Computed values

Calculations on rhombohedral perovskite caesium germanium bromide with PBE yield a calculated band gap of 1.37 eV.
Calculations on the (010) facet of Mg4Se3Te in Cm, #8 (8.6 Å thick film) with HSE06+D3(BJ) yield a calculated band gap of 3.55 eV.
Calculations on ZrNbCN in R3m, #160 with rev-vdW-DF2 yield a calculated band gap of 0.00 eV.
With HSE06, we obtain for delafossite YCuO2 in R-3m a calculated band gap of 3.97 eV. Experimentally, YCuO2 (phase not stated) has an optical gap of 3.5 eV.
With PBEsol, we obtain for the (001) surface of MnP-type NiSi in Pnma (14.0 Å film) a calculated band gap of 0.00 eV. Experimentally, bulk NiSi (Pnma) has a band gap of 0 eV (metallic, no gap).
With PBE, we obtain for a (001) film of NiAl (about 10 Å thick (on the ordered crystal's own axes), with Sn for the outermost Al) a calculated band gap of 0.00 eV.
Calculations on the (11-20) facet of Hf4Al2CN in P-3m1, #164 (4.8 Å thick film) with PBE yield a calculated band gap of 0.00 eV.
With LDA, we obtain for the (11-20) facet of MgAg intermetallic in R-3m, #166 (4.5 Å thick film) a calculated band gap of 0.00 eV. As measured, bulk MgAg (Pm-3m) has a band gap of 0 eV (metallic, no gap).
With HSE06@PBE, we obtain for the (001) facet of m-zirconium oxide (5.2 Å thick film) a calculated band gap of 5.86 eV. When bulk ZrO2 (P21/c) is measured, the band gap is 5.5 eV.
Calculations on the (010) facet of NiCu5 intermetallic in C2/m, #12 (7.5 Å thick film) with PBEsol yield a calculated band gap of 0.00 eV.
Calculations on KLi4TaO5 (potassium lithium tantalum oxide) in P-1, #2 with HSE06@PBE yield a calculated band gap of 6.74 eV.
Calculations on boron nitride in P-6m2, #187 with non-SCC DFTB+LJ (tight binding) yield a calculated band gap of 3.92 eV. Experiment gives it an optical gap of 6.04 eV (deep-UV cryogenic micro-photoluminescence of the exciton).
Calculations on the (100) facet of Mg3ZnO4 (magnesium zinc oxide) in I4/mmm, #139 (10.7 Å thick film) with HSE06@PBE yield a calculated band gap of 4.01 eV.
With LAK, we obtain for rock salt rubidium chloride in Fm-3m, #225 a calculated band gap of 5.45 eV. Experiment gives it a band gap of 8.2 eV (rocksalt, 80 K, direct, Γ15(3/2)-Γ1 interband threshold, optical absorption).
Calculations on AgCuAl2O4 in P-6m2 with PBE yield a calculated band gap of 1.04 eV.
Calculations on Ti3Cr2N5 (titanium chromium nitride) in C2/m, #12 with LAK yield a calculated band gap of 0.00 eV.
With PBEsol, we obtain for Cd3HgTeS3 in Cm, #8 (remark: doubtful: the gap is so narrow that the bands may be crossed or inverted) a calculated band gap of 0.03 eV.
With PBE0@PBE, we obtain for the (010) facet of Al3P2As in Imm2, #44 (17.6 Å thick film) a calculated band gap of 2.26 eV.
Calculations on a 2D sheet of beta-gallium(II) selenide (3-layer slab) with PBE0@PBE yield a calculated band gap of 2.69 eV. When GaSe (P63/mmc) is measured, the band gap is 2.3 eV (film, 3 layers, 77 K, scanning tunnelling spectroscopy).
With HSE06, we obtain for a 2D sheet of Sn2SSe3 in P-3m1, #164 (2-layer slab) a calculated band gap of 1.37 eV.
With HSE06, we obtain for GaBP2 in P3m1, #156 a calculated band gap of 1.00 eV.
Calculations on the (001) facet of aluminum orthophosphate in P21, #4 (4.5 Å thick film) with HSE06@PBE yield a calculated band gap of 7.36 eV. When bulk AlPO4 (phase not stated) is measured, the optical gap is 8.1 eV.
With LDA, we obtain for InGa3Al2P6 (indium gallium aluminum phosphide) in C2, #5 a calculated band gap of 1.39 eV.
Calculations on RbLiO in Pnma with PBEsol yield a calculated band gap of 2.45 eV.